{"formula": "KTaO3", "sg": "Pm-3m", "xc": "PBE0@PBE", "calculated bandgap energy [eV]": 4.62, "expt.": "band gap 3.65 eV (cubic perovskite, 77 K, second of two analyses of same data, Faraday effect)"}
{"formula": "tetragonal ordered Ta₀.₅Nb₀.₅I₄", "sg": "P422, #89", "xc": "hybrid DFT (HSE06)", "remark": "doubtful: the step to a band edge, which was taken from another method's bands, may not hold here", "calculated bandgap energy [eV]": 0.15}
{"formula": "InAlP2", "sg": "P-4m2", "case": "+2% biaxial strain in the (001) plane, other dimensions held", "xc": "GW (G0W0@PBE)", "calculated bandgap energy [eV]": 1.99, "expt.": "Al0.5In0.5P (alloy, F-43m): smallest direct gap 2.69 eV (film, 5 K)"}
{"formula": "rhombohedral Pb₂ZrSnO₆", "sg": "R3m, #160", "case": "(0001) plane strained biaxially by +1.6%", "xc": "GLLB-SC", "calculated bandgap energy [eV]": 5.12}
{"formula": "GeBiSb3Te7", "sg": "P3m1", "case": "-3.6% biaxial strain in the (0001) plane", "xc": "DFT (r2SCAN)", "calculated bandgap energy [eV]": 0.00}
{"formula": "GeSc4Te7", "sg": "P-3m1", "xc": "vdW-DF", "calculated bandgap energy [eV]": 0.82}
{"formula": "rhombohedral ordered Cd₀.₅Zn₀.₅Se", "sg": "R3m, #160", "xc": "HSE06+D3(BJ)", "calculated bandgap energy [eV]": 1.60, "expt.": "Cd0.5Zn0.5Se (alloy, F-43m): band gap 2.1 eV (experimental value quoted from Adachi's 2009 compilation)"}
{"formula": "ordered In₀.₅Ga₀.₅S", "case": "two-dimensional (2D) nanosheet, biaxially strained in plane by -1%", "xc": "HSEsol", "calculated bandgap energy [eV]": 2.87}
{"formula": "KBiAlTaO6", "sg": "P4mm", "xc": "HSE06@PBE", "calculated bandgap energy [eV]": 3.95}
{"formula": "tetragonal TiNbCo₆", "sg": "P4/mmm, #123", "case": "(001) plane strained biaxially by +1.5%", "xc": "LAK", "calculated bandgap energy [eV]": 0.00}
{"formula": "hexagonal ordered W₀.₂₅Mo₀.₇₅S₂", "sg": "P-6m2, #187", "case": "[11-20] axis strained uniaxially by -1.5%", "xc": "PBE+D3(BJ)", "calculated bandgap energy [eV]": 0.78}
{"formula": "monoclinic AuP₂SbSe₆", "sg": "C2, #5", "xc": "r2SCAN+rVV10", "calculated bandgap energy [eV]": 1.24}
{"formula": "trigonal ScGaAlN₃", "sg": "P3m1, #156", "xc": "GW (G0W0@PBE)", "calculated bandgap energy [eV]": 2.50}
{"formula": "trigonal Sn₅SiC₆", "sg": "P31m, #157", "xc": "revTPSS", "calculated bandgap energy [eV]": 1.34}
{"formula": "HgF", "sg": "I4/mmm", "xc": "HSE06@PBE", "calculated bandgap energy [eV]": 1.61}
{"formula": "tetragonal Sr₂HfPbO₆", "sg": "I4/m, #87", "xc": "HSE06@PBE", "calculated bandgap energy [eV]": 4.04}